Calculated properties

Mo2CoNi2Si4 [Imm2] by HSE06 -> computed energy band gap 0.00 eV
ZrAgAl [P63/mmc] by HSE06 -> computed energy band gap 0.00 eV
CsHSe [R3m] by WC -> computed energy band gap 2.63 eV
AuGaSe2 [Pna21], (010) face, 4.3 Å thick layer by HSE06 -> computed energy band gap 2.85 eV
GaAlSSe2 [Cc], (010) face, 11.5 Å thick layer by HSE06 -> computed energy band gap 3.05 eV
Ta4Ir5 [I4/mmm] by PBEsol -> computed energy band gap 0.00 eV
Bi3SbW2O12 [Cm] by HSE06 -> computed energy band gap 2.78 eV
BaTeSe2 [C2/c], (001) surface, 7.2 Å film by r²SCAN -> computed energy band gap 0.89 eV
TiAuAl [F-43m] by PBEsol+DMFT -> computed energy band gap 0.64 eV
Fr2TaOCl5 [I4mm] by HSE06 -> computed energy band gap 4.17 eV
InGa3N4 [I-42m], (100) surface, 11.6 Å film by LDA -> computed energy band gap 0.36 eV; vs measured: InGa3N4 (alloy, P63mc): band gap 2.55 eV (film, 105 nm, 295 K, optical transmission)
Mg4ZrTi3O12 [P-1] by rSCAN -> computed energy band gap 2.77 eV
RbBS2, (11-20) film, about 8 Å thick, with Cs for the outermost Rb by sX-LDA -> computed energy band gap 3.29 eV
ScAgF4 [P21/c], (010) face, 7.8 Å thick layer by PBEsol -> computed energy band gap 2.42 eV
Co2ZrGe2 [Fmmm] by r²SCAN -> computed energy band gap 0.00 eV
SrLaAgIn [F-43m], (110) surface, 8.2 Å film by HSE06 -> computed energy band gap 0.00 eV
Mg3RhAg2 [P-3m1], (10-10) face, 3.9 Å thick layer by r²SCAN+D3(BJ)-ATM -> computed energy band gap 0.00 eV
CsYSnCl6 [P312] by MGGAC -> computed energy band gap 4.44 eV
Ba6HfO8 [Fm-3m] by HLE17 -> computed energy band gap 3.81 eV
K2CdSnS4 [I-42m], (001) face, 6.7 Å thick layer by HSE06 -> computed energy band gap 1.59 eV; vs measured: bulk K2CdSnS4 (monoclinic): band gap 2.2 eV
IrCu8 [I4/mmm] by optB86b-vdW -> computed energy band gap 0.00 eV
Si4CSn2Ge [P-4m2] by SCAN -> computed energy band gap 0.00 eV
Ge2BiSbTe6 [Cm] by r²SCAN -> computed energy band gap 0.00 eV
LaPt2B2C (lanthanum platinum borocarbide) [I4/mmm], (100) face, 5.8 Å thick layer by HSE06 -> computed energy band gap 0.00 eV; vs measured: bulk LaPt2B2C (LuNi2B2C type, I4/mmm): band gap 0 eV (a metal, no gap)
Pd2Ag7 [P-31m] by HSE06 -> computed energy band gap 0.00 eV
Pt2Au [I4/mmm], (100) face, 4.2 Å thick layer by v2-sregTM -> computed energy band gap 0.00 eV
La2PtAs2 [P63/mmc] by r²SCAN -> computed energy band gap 0.00 eV
UPdIn [P-62m] by PBEsol -> computed energy band gap 0.00 eV; vs measured: band gap 0 eV (ZrNiAl type, a metal, no gap)
Sc8AgGa2 [C2/m], (110) surface, 4.4 Å film by HSE06 -> computed energy band gap 0.00 eV
PdNiZnIn [F-43m], (110) face, 8.7 Å thick layer by HSE06 -> computed energy band gap 0.00 eV
FeF2 (iron(II) fluoride), (001) film, ~10 Å thick, outermost F replaced by Cl by HSE12s -> computed energy band gap 4.07 eV
Zr3Co2PtAl3 [P-62m], (10-10) face, 12.0 Å thick layer by HSE03 -> computed energy band gap 0.00 eV